Computed values

* AuNaTe (P6_3/mmc): r²SCAN+rVV10 formation energy -0.57 eV/atom
* AgIrMg2 (Fm-3m): r2SCAN density 9.04 g/cm³, cohesive energy 3.65 eV/atom, states at Fermi level 0.33 per eV per atom
* K4RbCsO3 (I4mm): r2SCAN volume 22.6 Å³/atom
* IrCsS2 (R-3m): r2SCAN computed least direct gap 1.66 eV
* S3O4Cl6 (C2): r²SCAN+D4 volume 26.7 Å³/atom
* Y(OH)F2·H2O (C2/m): r²SCAN+rVV10 magnetic moment 0.00 μB/atom
* alpha-platinum dioxide (P-3m1): HSE06 computed least direct gap 3.60 eV
* manganese(II) metaphosphate (MnP2O6) (I-42m): PBE largest atomic moment 3.99 μB, magnetisation 0.00 T, lead of parallel spins over the best other order -4 meV per magnetic atom
* VSr2O3Cl (P4/nmm): r²SCAN+rVV10 formation energy -2.99 eV/atom
* SrBaAt4 (Pm): r2SCAN computed least direct gap 3.35 eV
* KI (P63/mmc): PBE density 2.41 g/cm³, cohesive energy 2.55 eV/atom [expt.: KI (B1, Fm-3m): density 3.13 g/cm³; KI (Fm-3m): cohesive energy 527 kJ/mol (heats of formation)]
* barium zirconium borate (BaZr(BO3)2) (R-3m), temperature: 300: self-consistent phonons (a learned potential corrected by PBEsol, on DFT's structure as the potential relaxed it when warm) lowest static frequency in the superlattice at 300 K by SCPH in a potential corrected to PBEsol -84 cm⁻¹, static frequency of the softest mode that doubles the cell at 300 K by SCPH in a potential corrected to PBEsol -82 cm⁻¹, static frequency of the lowest optical mode at Γ at 300 K by SCPH in a potential corrected to PBEsol -84 cm⁻¹, anharmonicity σ at 300 K by SCPH in a potential corrected to PBEsol 0.29, volume at 300 K by SCPH in a potential corrected to PBEsol 13.10 Å³ per atom [expt.: BaZr(BO3)2 (R3c): volume 13.07 Å³/atom (diffraction)]
* AgNaO (I4/mmm): PBE volume 17.9 Å³/atom [expt.: volume 17.43 Å³/atom (diffraction)]
* Rh3LaSi2 (P6/mmm): r2SCAN formation energy -1.07 eV/atom
* FeCrO4H2 (Pm): r²SCAN+rVV10 density 4.52 g/cm³, energy above competing phases 7 meV/atom, cohesive energy 4.82 eV/atom
* LuPS (Pnma): r2SCAN magnetic moment 0.00 μB/atom